DFT results

Formula  Symmetry  Case  Method  Remark  Result  expt.
hexagonal AlLaSiO  P6₃mc, #186  P = 2.5 GPa  DFT-PBEsol  -  volume 18.8 Å³/atom  -
tetragonal CuZn₅  P4/mmm, #123  in the unit cell of Ag₅Cu  PBEsol+SOC  -  density of states within about 0.2 eV of the Fermi level 0.359 states/eV per atom  -
SrAl2O4  P21  -1% biaxial strain in the (100) plane  DFT-HSE06  -  theoretical smallest direct gap 6.091 eV  unstrained SrAl2O4 (P21): band gap = 6.5 eV
monoclinic C₁₂F₈N₄O₂  C2/m, #12  -  r2SCAN+D3(BJ)  -  volume 11.6 Å³/atom  -
tetragonal Ni₄Pt₃Mn  P4/mmm, #123  -  DFT-r2SCAN  not the ground state; doubtful  shear modulus (Hill average) 87.20 GPa; Young's modulus (Hill average) 229.6 GPa; elastic constant C11 355.9 GPa; elastic constant C12 110.3 GPa; elastic constant C13 180.9 GPa; elastic constant C33 234.4 GPa  -
cubic CaHF  P4̄3m, #215  -  WC  -  onset of strong absorption (10 per μm) 3.672 eV; reflectance at 589 nm 8.599 %; refractive index at 589 nm 1.830; extinction coefficient at 589 nm 0.000; refractive index at 193 nm 1.644; extinction coefficient at 193 nm 1.030  -
orthorhombic AlRuTi  Amm2, #38  +1.5% axial strain in the [001] direction  DFT-r2SCAN  -  longest distance from Ti to its first shell of neighbours 3.148 Å; mean transverse strain -0.474 %  -
hexagonal Ni₃LuSi₂  P6/mmm, #191  -  DFT-PBEsol  -  volume 13.3 Å³/atom  -